DFT results

TiZr$_{4}$InN$_{4}$ [Cm]
functional: r²SCAN
density: 6.799 g/cm³
mean distance to the nearest neighbour: 2.205 Å
lattice constant a: 13.64 Å
lattice constant b: 3.259 Å
lattice constant c: 6.614 Å
β of the conventional cell: 104.1 °

BiTaLi$_{2}$O$_{6}$ [R3], shear strain of +1.5% between the [0001] and [11-20] directions
functional: r²SCAN
median energy of the optical transitions: 6.286 eV
energy relative to the unstrained cell: 0.802 meV/atom
shear stress: 1.535 GPa

Cu2ZnBr2I2 [P1]
functional: r²SCAN
energy of formation: -0.6 eV/atom

Ga$_{4}$V$_{8}$BC$_{3}$ [R3m], biaxial ε$_{∥}$ = -0.8%, (0001) plane
functional: v2-sregTM
density of states within about 0.4 eV of the Fermi level: 0.505 states/eV per atom

Al$_{5}$IrCoTa [P1]
functional: OFR2
remark: doubtful: it includes the strain energy of another functional's geometry
energy relative to the Pmm2 order: 28.38 meV/atom

Li$_{5}$SbO$_{5}$ [C2/m]
functional: HSE06
volume: 10 Å³/atom
experiment: volume 9.64 Å³/atom (diffraction)

Sn$_{4}$CuPd [P4/mmm]
functional: LDA
density of states within about 0.2 eV of the Fermi level: 0.362 states/eV per atom

C$_{5}$H$_{4}$As$_{2}$O$_{3}$Se$_{2}$ [P-1], at a pressure of 2 GPa
functional: HSE06+D3
calculated smallest direct gap: 2.168 eV

AgIrCu2Al2 [Fmm2]
functional: PBEsol
density of states within about 0.2 eV of the Fermi level: 0.309 states/eV per atom

In$_{3}$MgFe [Pm-3m]
functional: PBEsol
remark: not the ground state; doubtful
density of states within about 0.2 eV of the Fermi level: 0.573 states/eV per atom
elastic constant C11: 161.4 GPa
elastic constant C12: 11.87 GPa
elastic constant C44: -2.59 GPa

Ta3Nb2Rh [P4/mmm], +1.5% biaxial strain in the (001) plane
functional: rSCAN
density of states within about 0.2 eV of the Fermi level: 0.787 states/eV per atom

CrBiTe2 [No. 166]
functional: r²SCAN+rVV10
remark: doubtful: it includes the strain energy of another functional's geometry
energy of formation: -0.2 eV/atom

O [I4/mmm]
functional: r²SCAN+D3(BJ)
density of states within about 0.2 eV of the Fermi level: 0.380 states/eV per atom
mean Fermi velocity: 5.713 10⁵ m/s

Fe$_{2}$Si [P-3m1], +0.8% uniaxial deformation along [0001]
functional: r²SCAN
remark: doubtful
net moment: 0.7 μB/atom

TiMg$_{2}$O$_{4}$ [Imma], at a pressure of 12 GPa
functional: rigid-ion Morse (force field)
volume: 10 Å³/atom

InCaI$_{3}$ [R3m]
functional: r²SCAN
elastic constant C33: 19.66 GPa
elastic constant C44: 9.68 GPa
Poisson's ratio (Hill average): 0.288
longitudinal speed of sound in a polycrystal: 2.496 km/s
transverse speed of sound in a polycrystal: 1.362 km/s
elastic Debye temperature: 124.7 K